Experimentally, unstrained In2S3 (I41/amd) has a band gap of 2.1 eV. We ran mBEEF on In₂S₃ (indium sulphide) (Cc, no. 9) ([010] axis strained uniaxially by -4.5%) and found that its calculated bandgap is 2.3 eV. We ran DFT (LDA) on Ti2ZrSe5Te (P3m1) (+3% biaxial strain in the (0001) plane) and found that its calculated bandgap is 0.0 eV. We ran r²SCAN+rVV10 on W2AlC (P63/mmc) (+3.38% shear strain between [11-20] and [0001]) and found that its calculated bandgap is 0.0 eV. Experimentally, unstrained Ta2O5 (phase not stated) has a band gap of 3.9 eV. We ran GW (G0W0 from HSE06) on B-tantalum(V) oxide (C2/c, no. 15) ((100) biaxial strain, ε = +1%) and found that its calculated bandgap is 5.1 eV. When ZrAu₄ (I4/m, no. 87) ((001) biaxial strain, ε = +1%) is calculated with DFT (LDA), the calculated bandgap is 0.0 eV. We ran HSEsol on Ru₂CoNi₂Al₃ (R3m, no. 160) ([11̄00] axis strained uniaxially by +2%) and found that its calculated bandgap is 0.0 eV. We ran DFT-PBEsol on Ruddlesden-Popper Ba₄Zr₃S₁₀ (I4/mmm, no. 139) (under uniaxial strain of +3% in the [110] direction, other dimensions fixed) and found that its calculated bandgap is 0.3 eV. When BaZn2As2 (tetragonal ThCr2Si2-type (beta), I4/mmm) is measured, the band gap is 0.23 eV (ceramic, four-probe dc conductivity). We ran DFT (r2SCAN) on BaZn2As2 (P-3m1) and found that its calculated bandgap is 0.5 eV. We ran HISS on CaInSn (P6₃/mmc, no. 194) and found that its calculated bandgap is 0.0 eV. We ran hybrid DFT (HSE06) on CrCoPt₆ (P4mm, no. 99) ((001) biaxial strain, ε = -1%) and found that its calculated bandgap is 0.0 eV. As measured, unstrained LaVO4 (monoclinic monazite, P21/c) has a band gap of 3.5 eV (powder). When tetragonal LaVO4 (I41/amd) (-1% uniaxial strain along [100]) is calculated with hybrid DFT (HSE06), the calculated bandgap is 4.5 eV. We ran hybrid DFT (HSE06) on LaMnSb2 (P4/nmm) and found that its calculated bandgap is 0.0 eV. When Ag7Cu (R-3m) (-1% biaxial strain in the (0001) plane) is calculated with DFT (r2SCAN), the calculated bandgap is 0.0 eV. When Ag₂HgSnSTe₃ (Cm, no. 8) is calculated with evGW@r²SCAN (remark: doubtful), the calculated bandgap is 0.2 eV. When MoCu₃ (P6₃/mmc, no. 194) (with the lattice vectors of MoCo₃) is calculated with TM, the calculated bandgap is 0.0 eV. When BaAu₂VSe₄ (I222, no. 23) (collinear AFM, moments changing sign from one (001) plane to the next) is calculated with DFT-PBEsol, the calculated bandgap is 0.0 eV. When Ca₂WSeO₈ (P2/c, no. 13) ([100] axis strained uniaxially by +2.25%) is calculated with hybrid DFT (HSE06), the calculated bandgap is 5.8 eV. When ordered W₀.₇₅Mo₀.₂₅N (Fmm2, no. 42) is calculated with BLYP, the calculated bandgap is 0.0 eV. When GdYO4 (Cm) is calculated with DD-RSH-CAM, the calculated bandgap is 7.1 eV. We ran DFT-PBEsol on Co3Zn2Al (I4/mmm) and found that its calculated bandgap is 0.0 eV. We ran r²SCAN+rVV10 on PdNi₃Au₃In₃ (P3m1, no. 156) and found that its calculated bandgap is 0.0 eV. When C3H6N2S (P21/c) (at 0.5 GPa) is calculated with DFT (LDA), the calculated bandgap is 3.2 eV. When La₂Cu₂Au₃ (C2/m, no. 12) is calculated with vdW-DF2, the calculated bandgap is 0.0 eV. We ran TASK on Sn2As2Te5 (P-3m1) (-1% biaxial strain in the (0001) plane) and found that its calculated bandgap is 0.2 eV. We ran HISS on Ti₈AgPdZn₂ (I4/mmm, no. 139) ([001] axis strained uniaxially by -1%) and found that its calculated bandgap is 0.0 eV. We ran DFT (r2SCAN) on Ru6HfGe4 (P-6m2) and found that its calculated bandgap is 0.0 eV. When Y₃Sc₃Ga₂N₈ (R3m, no. 160) is calculated with hybrid DFT (HSE06), the calculated bandgap is 1.3 eV. When Pd2BiTe (P-6m2) (+2.4% uniaxial strain along [1-100]) is calculated with hybrid DFT (HSE06), the calculated bandgap is 0.0 eV. When Li2PbMnCl6 (P-1) (spins 120° spiral) is calculated with PBEsol+U, the calculated bandgap is 3.4 eV. When HfTiCu (P4/nmm, no. 129) ((110) biaxial strain, ε = +1.5%) is calculated with DFT-PBEsol, the calculated bandgap is 0.0 eV. We ran DFT (r2SCAN) on Ta₂W₃ (R3̄m, no. 166) ([0001] axis strained uniaxially by -3%) and found that its calculated bandgap is 0.0 eV. We ran WC on Na₃ScF₆ (sodium hexafluoroscandate) (Fm3̄m, no. 225) and found that its calculated bandgap is 5.8 eV.